DFT-r2SCAN predicts that moganite (silicon(IV) oxide) has a lowest optic-mode frequency ω_opt,min of 63 cm-1 and a negative-permittivity bandwidth in the 770–1250 cm⁻¹ range of 108 cm-1.
r²SCAN+rVV10 gives trigonal Cs₂NaSn₃Sb₃ (P3m1) a heat of formation of -0.4 eV atom⁻¹.
DFT-r2SCAN predicts that a (102)-oriented surface of tetragonal La₂ZnO₂ (I4/mmm) has a vacuum work function of 2.3 eV.
DFT-PBEsol predicts that CuMnTe2 (I-42d) has an e-ph-limited resistivity at room temperature, minimised over current direction of 52.96 micro-ohm cm, a mean spin polarization of the phonon-limited electrical conductivity of 100 %, an absolute value of the average spin polarisation of the phonon-limited current of 100 % and a maximum spin polarization of the phonon-limited current over all directions of 100 %.
r²SCAN+rVV10 gives a (101̄0)-oriented surface of trigonal Nd₂BiO₂ (P3̄m1) a vacuum work function of 3.2 eV.
r²SCAN+rVV10 predicts that a (001)-oriented surface of tetragonal LaInTe (P4/nmm) has a vacuum work function of 3.8 eV.
DFT-HSE06 gives GdSiBO5 (P21/c) a theoretical band gap of 7.1 eV.
DFT-HSE06 predicts that monoclinic PbSn₂O₆ (P2₁/c) has a theoretical minimum direct band gap of 1.74 eV and a theoretical band gap with SOC of 1.74 eV.
Boltzmann equation in PET-MAD, on a structure that the potential relaxed and DFT didn't gives orthorhombic CdInGaSnP₄ (P222) (temperature: 300) a mean lattice thermal conductivity κL at room temperature (BTE, machine learning potential) of 24.21 W/m·K, a lattice contribution to the thermal conductivity at room temperature, maximum over all directions (Boltzmann transport, machine-learnt potential) of 24.55 W/m·K, a lowest directional lattice thermal conductivity at room temperature from the Boltzmann transport equation with a machine-learning interatomic potential of 23.97 W/m·K, a lattice thermal conductivity anisotropy ratio κ_max/κ_min at room temperature (BTE, machine-learned potential) of 1.02, a κL,avg (300 K, isotopically pure, BTE, MLIP) of 26.27 W/m·K and a phonon ⟨Γ/ω⟩ at room temperature (MLIP, BTE) of 0.37 %.
DFT-r2SCAN predicts that rhombohedral HfGeBr₃Cl₃ (R3) has a modulus of rigidity (G) of 9 GPa and a Young's modulus of 21 GPa.
DFT-r2SCAN predicts that orthorhombic BaHo₂PdO₅ (Pnma) (remark: 4f levels left out) has a theoretical minimum direct band gap of 2.07 eV.
r²SCAN+rVV10 gives LuSi3O (P-3m1) a ρ of 5.18 g cm⁻³, a ΔE vs. competing phases of 32 meV per atom and an atomization energy per atom of 5.77 eV atom⁻¹.
DFT-r2SCAN predicts that trigonal Ba₈Al₁₆O₃₁ (P312) has a heat of formation of -3.3 eV atom⁻¹.
DFT-r2SCAN gives monoclinic WMn₂P₁₂ (C2/c) a heat of formation of -0.3 eV atom⁻¹.
DFT-r2SCAN predicts that orthorhombic HgTa₂O₆ (Pbcn) has a volume of 13 Å^3/atom.
DFT-r2SCAN gives tetragonal WReB (P4/mbm) a heat of formation of -0.3 eV atom⁻¹.
r²SCAN+rVV10, for the best-conducting or the mean polarisation predicts that trigonal ZnSc₂Mo₃N₆ (P3m1) (wavelength: 633, thickness: 10) (remark: above a zero of ε1 at 1.35 eV that is too damped to count) has a lowest plasmon excitation energy (polarization-averaged or polarized along the best-conducting direction) of 13.99 eV.
r²SCAN+D4 gives Zr4N3Cl2 (P-3m1) a modulus of rigidity (G) of 33 GPa and a Young's modulus of 87 GPa.
r²SCAN+rVV10 predicts that a (201)-oriented surface of orthorhombic KIn₃Cl₆ (Pmc2₁) (remark: perhaps lowered by a distortion) has a surface energy of 0.1 J m-2.
DFT-r2SCAN predicts that orthorhombic Ir₂SnSb (Pmc2₁) has a ρ of 13.62 g cm⁻³, a ΔE vs. competing phases of 21 meV per atom, an atomization energy per atom of 5.28 eV atom⁻¹ and a total density of states (TDOS) at EF of 0.23 per eV per atom.
DFT-HSE06 predicts that tetragonal RbTlIn₂Se₄ (P4/nbm) has a theoretical band gap of 2.1 eV.
DFT-HSE06 gives TlPdF5 (P212121) a theoretical band gap of 2.0 eV.
DFT-r2SCAN gives hexagonal Y₂ScCS₂ (P6₃/mmc) a square root of the Fermi-surface average of v_F² of 4.28 10⁵ m/s, a ħω_p,a of 2.53 eV, a plasma frequency ωp along b of 2.53 eV and an ωp,c of 2.12 eV.
DFT-HSE06 predicts that orthorhombic CuAsTeSe (Pnma) has a heat of formation of -0.1 eV atom⁻¹.
HSE06+D3 predicts that CuSbTeSe (Pnma) has a theoretical minimum direct band gap of 1.41 eV, a ρ of 6.55 g cm⁻³ and a ΔE vs. competing phases of 21 meV per atom.
DFT-r2SCAN gives hexagonal NdZnSi (P6̄m2) a modulus of rigidity (G) of 69 GPa and a Young's modulus of 163 GPa.
r²SCAN+rVV10 predicts that trigonal yttrium oxyselenide (P3̄m1) (temperature: 300) has a max. principal κL (300 K, BTE, r2SCAN) of 17.30 W/m·K, an isotropic average of the lattice thermal conductivity tensor at room temperature without isotopic disorder (phonon Boltzmann equation, r2SCAN meta-GGA) of 17.33 W/m·K, a τ_4ph⁻¹/τ_tot⁻¹ for heat-carrying modes (r2SCAN-BTE, T = 300 K) of 4.6 %, a phonon MFP at 50% of cumulative κL at room temperature from the Boltzmann transport equation with r2SCAN of 41.1 nm, a r2SCAN phonon thermal conductivity in the a direction at room temperature from Boltzmann transport theory of 17.30 W/m·K and a lattice contribution to the thermal conductivity along b at room temperature (Boltzmann transport, r2SCAN meta-GGA) of 17.30 W/m·K.
DFT-r2SCAN predicts that trigonal Sc₈O₇ (P3̄m1) has a bulk modulus B of 165 GPa.
DFT-r2SCAN predicts that rhombohedral NaAgIn₂Se₂S₂ (R3̄m) has a modulus of rigidity (G) of 21 GPa and a Young's modulus of 56 GPa.
DFT-r2SCAN gives orthorhombic KTiTaO₅ (Pnma) a theoretical band gap of 3.6 eV.
Measurements on YOF (R-3m) find a band gap of 7.2 eV (powder). DFT-HSE06 predicts that orthorhombic yttrium oxide fluoride (Pbca) has a theoretical band gap of 6.7 eV.
Boltzmann equation in r²SCAN predicts that cubic FeAl₃N₄ (P4̄3m) (temperature: 300) has a mean ratio of phonon line width to phonon frequency at room temperature (DFT-BTE, r2SCAN) of 0.25 % and a fractional contribution of intermode tunnelling to κph at room temperature from the phonon Boltzmann equation in r2SCAN of 0.59 %.